{"compound": "CdBi2S4", "space_group": "C2/m", "method": "r²SCAN+rVV10", "volume [A^3/atom]": 27}
{"compound": "NiHo2BaO5", "space_group": "P4/mbm", "method": "r2SCAN", "volume [A^3/atom]": 13, "lab value": "NiHo2BaO5 (Immm): volume = 13.66 Å³/atom (diffraction)"}
{"compound": "PdYCa2", "space_group": "Pnma", "method": "r2SCAN", "volume [A^3/atom]": 30}
{"compound": "anyuiite (Pb2Au)", "method": "PBE", "volume [A^3/atom]": 27, "lab value": "volume = 25.13 Å³/atom (diffraction)"}
{"compound": "half-Heusler AlLiSi", "method": "r2SCAN", "volume [A^3/atom]": 17, "lab value": "volume = 17.38 Å³/atom (diffraction)"}
{"compound": "AlZn2LiTe4", "space_group": "Pnma", "method": "r²SCAN+rVV10", "volume [A^3/atom]": 29}
{"compound": "BaPtSn3", "space_group": "I4mm", "method": "r2SCAN", "volume [A^3/atom]": 27}
{"compound": "BaHI", "space_group": "P4/nmm", "method": "r2SCAN", "volume [A^3/atom]": 29, "lab value": "volume = 28.73 Å³/atom (diffraction)"}
{"compound": "HfThSi", "space_group": "I4/mmm", "method": "r2SCAN", "volume [A^3/atom]": 24}
{"compound": "InCu2YP2", "space_group": "P-3m1", "method": "r2SCAN", "volume [A^3/atom]": 19}
{"compound": "Al5Ba4", "space_group": "P6_3/mmc", "method": "PBEsol", "volume [A^3/atom]": 31}
{"compound": "Ir2La", "space_group": "Fd-3m", "method": "PBE", "volume [A^3/atom]": 19, "lab value": "volume = 18.92 Å³/atom (diffraction)"}
{"compound": "LaNaSe2", "space_group": "R-3m", "method": "r²SCAN+rVV10", "volume [A^3/atom]": 28}
{"compound": "NiTmBN", "space_group": "P4/nmm", "method": "r2SCAN", "volume [A^3/atom]": 11}
{"compound": "Nb3SCl7", "space_group": "P3m1", "method": "r²SCAN+rVV10", "volume [A^3/atom]": 22}
{"compound": "AgLuTe2", "space_group": "R3m", "method": "r²SCAN+rVV10", "volume [A^3/atom]": 31}